Computed values

Compound; Space group; System; Method; Remark; Result; expt.
antifluorite magnesium stannide; Fm-3m; at 1 GPa; PBE; -; cell volume per atom 25.8 A^3/atom; Mg2Sn (Fm-3m) at ambient pressure: volume 25.80 Å³/atom (diffraction)
TiWRh2; P4/mmm; -; PBE; -; "density of states within about 0.2 eV of the Fermi energy 0.894 states/eV per atom; average Fermi velocity 3.840 10⁵ m/s"; -
zinc-blende InP; F-43m; -0.5% uniaxial strain along [110]; GW (G₀W₀@PBE); -; calculated E_g^dir 1.269 eV; unstrained InP (F-43m): band gap 1.3 eV (300 K)
Ba2TiNbO6; P4/mmm; -; PBE; -; ΔH_f -2.97 eV atom⁻¹; -
LiAlH4; P-43m; +1.5% biaxial strain in the (110) plane, other dimensions held; HSE06@PBE; -; calculated band gap 4.96 eV; -
Ag2PdSn; P3m1; on the lattice of Ag2CuSn; PBEsol; doubtful; average Fermi velocity 7.920 10⁵ m/s; -
bcc iron; -; -; r²SCAN; -; "elastic stiffness coefficient c12 154.2 GPa; elastic stiffness coefficient c44 99.43 GPa; largest atomic spin magnetic moment 2.692 Bohr magnetons"; C12 140 GPa (α, 298 K), C44 117.83 GPa (α, single crystal, 300 K, adiabatic), ordered moment 2.2 μB (bcc, for Fe, 0 K, neutron diffraction)
RbTlMg2F6; P4/mmm; on the lattice of RbKMg2F6; LDA; -; calculated E_g^dir 4.582 eV; -
TaVMoO8; Cm; -; r²SCAN; -; "cell parameter a 19.92 Å; unit cell dimension b 3.742 Å; unit-cell parameter c 3.943 Å; crystal density 5.152 g/cc; mean NN distance 1.788 Å; cell angle beta (conventional cell) 90.36 deg"; -
Pb8S2Se3Te3; Pmm2; -; LDA; without LO-TO splitting; highest-frequency Γ mode without LO–TO splitting 198 cm^-1; -
AlAgCu; Imma; -; EAM (force field); -; cell volume per atom 16.1 A^3/atom; -
aluminum nitride; F-43m; -; PBE; -; static k value 8.6; AlN (F-43m): static permittivity 8.07 (film, from the ellipsometric dielectric function)
Ni4SiGe3; Pmn2_1; -3% uniaxial strain along [001]; r²SCAN; -; calculated band gap 0.00 eV; -
YSc2GaN4; R3m; on the lattice of YSc2InN4; HSE06+D3(BJ); -; calculated band gap 1.68 eV; -
CdAl7; P4/mmm; -; PET-OMat-S (machine-learned potential); -; bulk elastic modulus 70 GPa; -
Pb2ZnSe3; I4/mmm; -; optB88-vdW; -; ΔH_f -0.54 eV atom⁻¹; -
PbTaGe2; Pmm2; -; AM05; doubtful; density of states within about 0.2 eV of the Fermi energy 0.401 states/eV per atom; -
Mn2Co4GaPb; R-3m; -; PBEsol; -; "crystal density 10.44 g/cc; mean NN distance 2.415 Å; cell parameter a 4.101 Å; unit-cell parameter c 20.39 Å; mean Pb-site bond distance (CN = 8) 2.582 Å"; -
In2AsSb; P3m1; at 4.5 GPa; LDA (VWN); -; calculated band gap 0.00 eV; InAs0.50Sb0.50 (alloy, zinc blende, F-43m): band gap 0.11 eV (film, 5 K, magneto-infrared transmission)
TiTaSi2; P-6m2; -; PET-OMAD-S (machine-learned potential); -; ΔH_f -0.47 eV atom⁻¹; -
LaNdCuO4; I4mm; -; r²SCAN; doubtful: it includes the strain energy of another functional's geometry; ΔH_f -2.83 eV atom⁻¹; -
BaZrTe6; Amm2; +3% biaxial strain in the (001) plane; PBE+D3(BJ); -; cell volume per atom 31.7 A^3/atom; -
Sc2Ga2SbN5; I-4m2; -; r²SCAN; -; electron effective mass m* 2.06 m₀; -
In2PAs; P-4m2; -3% biaxial strain in the (001) plane; PBE; -; strain along the (001) plane normal 3.129 %; -